DFT results

## Pt3IrSr4P4 (R3)
DFT-r2SCAN results
electron-phonon resistivity at 300 K: 259 uOhm cm

## SrMgSi (Pnma)
r2SCAN+rVV10 results
volume: 25 A^3/atom

## Ga3Si5P2 (Pmm2)
DFT-PBEsol results
net spin moment: 0.0 μB per atom

## SrO (P63/mmc)
DFT-r2SCAN results
m_e*: 0.42 mₑ
expt.: SrO (Fm-3m): electron mass 0.77 m_e (polaron, Hall mobility)

## tetragonal KN3 (I4/mcm)
DFT-r2SCAN results
volume: 16 A^3/atom
expt.: volume 16.62 Å³/atom (diffraction)

## VO4Cl (Cc)
r2SCAN+rVV10 results
lowest optical phonon frequency: 92 1/cm
top of the phonon spectrum at Γ with the LO–TO correction applied: 1021 1/cm
combined spectral width of the hyperbolic regions: 517 1/cm
wavenumber of the lowest infrared-active vibration: 248 1/cm

## NaCl-type MgSe
DFT-PBEsol results
calculated density: 4.24 g cm⁻³
expt.: density 4.2 g/cm³ (rock salt)

## TaC (P63/mmc)
DFT-r2SCAN results
net spin moment: 0.0 μB per atom

## PtMgLiGe (F-43m)
DFT-PBEsol results
volume: 15 A^3/atom

## orthorhombic CdCu2GeS4
DFT-HSE06 results
theoretical smallest direct gap: 1.68 eV
expt.: band gap 2.05 eV (orthorhombic wurtzite-like, quoted from earlier experiment)

## SnSrGeSe3S (Ama2)
G0W0 with spin-orbit coupling results
theoretical band gap: 2.3 eV

## ScHICl (Cmc21)
HSE06+D3 results
formation energy per atom: -1.5 eV/atom

## WHfLi2O6 (R3)
DFT-r2SCAN results
static dielectric constant κ: 36

## YThS2 (R-3m), wavelength: 633, thickness: 10
DFT-PBEsol results
lowest plasma energy E_p over electric-field directions: 5.91 eV
spectral reflectance at 633 nm: 73 %
plasmonic quality factor −ε_1/ε_2 at 633 nm: 1.58
lightness index L*: 81
a* value: 6
CIE 1976 colour parameter b*: 27

## BiBaTlCl6 (P3)
r2SCAN+rVV10 results
net spin moment: 0.0 μB per atom

## Os4V3Li (Im-3m)
DFT-r2SCAN results
volume: 13 A^3/atom

## SiPCl (Pnnm)
DFT-HSE06 results
theoretical band gap: 3.2 eV

## Zn2HgSe2Br2 (P-4m2)
r2SCAN+rVV10 results
formation energy per atom: -0.7 eV/atom

## AlBa2Si3 (P3m1)
DFT-r2SCAN results
volume: 27 A^3/atom

## AlPt2Ca2 (C2/c)
DFT-PBEsol results
calculated density: 7.91 g cm⁻³
total density of states (TDOS) at E_F: 0.38 per eV per atom

## MoNbTi6 (R-3m)
DFT-r2SCAN results
electron velocity at the Fermi level: 2.45 10⁵ m/s

## Pd2Ba2I (P63/mmc)
r2SCAN+rVV10 results
net spin moment: 0.0 μB per atom

## BaHSI (P63mc)
r2SCAN+rVV10 results
net spin moment: 0.0 μB per atom

## IrMgLi2Si (R3m)
DFT-r2SCAN results
calculated density: 6.05 g cm⁻³
decomposition energy (negative if stable): 11 meV/atom
E_coh: 3.82 eV/atom
total density of states (TDOS) at E_F: 0.15 per eV per atom